Simulation summary

GGA-PBE predicts that B4 MgS has a compression modulus of 54 GPa. When MgS (Fm-3m) is measured, the bulk modulus is 78.9 GPa.
revTPSS predicts that In<sub>2</sub>AlSbAs<sub>2</sub> (space group Imm2, #44) has a formation energy per atom of -0.18 eV/atom.
TASK predicts that WMoTe<sub>4</sub> (space group C2/m, #12) (remark: doubtful) has a hole eff. mass (directional harmonic avg.) of 0.592 m_0.
SevenNet-0 (machine-learned potential) predicts that TaReS2Te2 (space group Imm2) (+3% biaxial strain in the (010) plane, other dimensions held) (remark: doubtful: it relaxed to a cell whose proportions differ from the given one's by over 8%) has an energy relative to the unstrained structure of 11.15 meV atom⁻¹ and an average in-plane normal stress (+ tensile, − compressive) of 2.326 GPa.
GGA-PBE predicts that LuYAl2O6 (space group Imm2) has a formation energy per atom of -3.24 eV/atom.
GGA-PBEsol gives Na<sub>3</sub>BiO<sub>4</sub> (space group Cmmm, #65) (-0.8% biaxial strain in the (001) plane) an atomic volume of 12.9 Å³/atom. When unstrained Na3BiO4 (P2/c) is measured, the volume is 13.08 Å³/atom (diffraction).
SevenNet-l3i5 (machine-learned potential) gives Li<sub>2</sub>CaSnO<sub>4</sub> (space group P-3m1, #164) (remark: doubtful: it includes the strain energy of another functional's geometry) a formation energy per atom of -1.89 eV/atom.
GGA-PBEsol gives fcc Co a single-crystal elastic constant C12 of 201.8 GPa, a single-crystal elastic constant C44 of 167.8 GPa, a highest spin moment of any atom of 1.585 μ_B, an isotropic Poisson ratio (VRH) of 0.295, a longitudinal sound speed in the polycrystalline material of 6.555 km/s and a polycrystalline shear wave velocity of 3.537 km/s. In experiments on it, the C12 is 160 GPa (298 K), the C44 is 92 GPa (298 K) and the Poisson's ratio is 0.337 (β (fcc), 298 K). In experiments on Co (P63/mmc), the transverse speed of sound is 3.04 km/s. In experiments on Co (cubic close-packed (fcc), nanocrystalline, Fm-3m), the ordered moment is 1.8 μB (film, 21.6 nm, for Co, 300 K, SQUID magnetometry). In experiments on Co (hcp, P63/mmc), the longitudinal speed of sound is 5730 m/s (293 K).
GGA-PBEsol gives SnPbSi (space group P3m1) a formation energy per atom of 0.25 eV/atom.
PET-MAD-S 1.6+D3(BJ) (machine-learned potential) gives Ag2InGaTe4 (space group I-4) an atomic volume of 31.8 Å³/atom.
GGA-PBE gives a two-dimensional (2D) nanosheet of WS<sub>2</sub> (+2.4% biaxial strain in its plane) an E<sub>vac</sub> − E<sub>VBM</sub> of 5.47 eV.
GW (G0W0@LDA) predicts that SnSiO<sub>4</sub> (space group Cmmm, #65) (-0.5% biaxial strain in the (010) plane) has a calculated minimum direct energy gap of 4.441 eV.
revPBE+D3(BJ) gives wurtzite ZnTe (remark: without LO-TO splitting) a top zone-centre optical mode of 202 1/cm. Experiment gives ZnTe (zinc blende, F-43m) a highest zone-centre phonon of 177 cm⁻¹ (single crystal, 300 K, off-resonance Raman).
DFT-LDA gives cubic perovskite PbMoO<sub>3</sub> a density of states within about 0.2 eV of the Fermi energy of 0.401 states/eV per atom.
revPBE predicts that CoZnTe2 (space group P-4m2) has a net magnetization of 0.00 Bohr magnetons per atom.
AM05 predicts that ScTaO4 (space group P-4m2) has a hole eff. mass (directional harmonic avg.) of 1.216 m_0.
MS2 gives NaMgSb (space group P4/nmm) (-3.6% biaxial strain in the (001) plane) an atomic volume of 25.5 Å³/atom. When unstrained NaMgSb (P4/nmm) is measured, the volume is 27.57 Å³/atom (diffraction).
r²SCAN predicts that GeSi<sub>3</sub>O<sub>8</sub> (space group Immm, #71) (+3% shear strain between [010] and [001]) has a conduction-band effective mass of 0.40 m_0.
optB88-vdW predicts that Pd<sub>3</sub>Co<sub>3</sub>Si<sub>2</sub>Ge (space group Pm, #6) has a net magnetization of 0.19 Bohr magnetons per atom.
PBE+D3(BJ) gives TaPt<sub>3</sub>S<sub>2</sub>Se<sub>6</sub> (space group Pm, #6) (-1% biaxial strain in the (010) plane) an atomic volume of 20.0 Å³/atom.
rigid-ion Morse (force field) predicts that akimotoite (MgSiO<sub>3</sub>) (space group R-3, #148) has a G<sub>Hill</sub> of 76.78 GPa, an E<sub>Hill</sub> of 202.9 GPa, a single-crystal elastic constant C11 of 361.7 GPa, a single-crystal elastic constant C12 of 154.0 GPa, a single-crystal elastic constant C13 of 81.88 GPa and a single-crystal elastic constant C33 of 353.9 GPa. As measured, it has a shear modulus of 132 GPa (ilmenite structure, 298 K, isotropic average), a C11 of 472 GPa (ilmenite, single crystal), a C12 of 168 GPa (ilmenite structure, 298 K), a C13 of 70 GPa (ilmenite, single crystal) and a C33 of 382 GPa (ilmenite structure, 298 K). As measured, MgSiO3 (phase not stated) has a Young's modulus of 90 GPa (ceramic).
GFN1-xTB (tight binding) predicts that 2H-GaAs (-2.25% uniaxial strain along [11-20], other dimensions held) (remark: without LO-TO splitting) has a top zone-centre optical mode of 229 1/cm. When GaAs (P63mc) is measured, the highest zone-centre phonon is 267 cm⁻¹ (nanostructure, Raman scattering at room temperature).
DFT-LDA gives wurtzite GaN (space group P6<sub>3</sub>mc, #186) (at 16 GPa) an atomic volume of 10.5 Å³/atom. Measurements on GaN (P63mc) at ambient pressure find a volume of 11.52 Å³/atom (diffraction).
MACE-MPA-0 (machine-learned potential) predicts that Ga7N3As3Bi (space group R3m) (remark: without LO-TO splitting) has a top zone-centre optical mode of 416 1/cm.